Calculated properties

At the N12 level, CaAuMnSi2 [I-4m2] shows a transverse speed of sound in a polycrystal of 2.800 km/s and an elastic Debye temperature of 361.6 K.
At the vdW-DF2 level, MgBe2N2 [P-3m1] shows a volume of 7.9 Å³/atom. Experiment gives it a volume of 7.70 Å³/atom (diffraction).
At the DFT-PBEsol level, Ag2Ni3In [R-3m] shows a resistivity times mean free path, ρλ (in the basal plane) of 10.42 10⁻¹⁶ Ω m², a resistivity times mean free path, ρλ (along c) of 12.85 10⁻¹⁶ Ω m², a Poisson's ratio (Hill average) of 0.347, a longitudinal speed of sound in a polycrystal of 4.566 km/s, a transverse speed of sound in a polycrystal of 2.207 km/s and an elastic Debye temperature of 304.4 K.
According to DFT-PBEsol, Sr2SeH2 [I4/mmm] (+4.5% shear strain between [110] and [001]) has an energy relative to the unstrained cell of 2.291 meV/atom and a shear stress of 0.852 GPa.
At the PET-OMat-S (machine-learned potential) level, HfTiMoPd [F-43m] shows a volume of 16.9 Å³/atom.
At the PET-OMAD-S (machine-learned potential) level, Sr2CdPbTe4 [P2/m] shows a volume of 33.3 Å³/atom.
According to hybrid DFT (HSE06), NiZrF6 [Fm-3m] (+1.5% biaxial strain in the (001) plane, other dimensions held) has a largest spin moment on one atom of 1.827 μB, an energy relative to the unstrained cell of 5.022 meV/atom and a mean in-plane stress, positive in tension of 3.161 GPa.
According to PET-OMat-S (machine-learned potential), Ti6PdAs2 [P-62m] has an elastic constant C44 of 69.50 GPa, a Poisson's ratio (Hill average) of 0.313, a longitudinal speed of sound in a polycrystal of 5.853 km/s, a transverse speed of sound in a polycrystal of 3.053 km/s and an elastic Debye temperature of 400.0 K.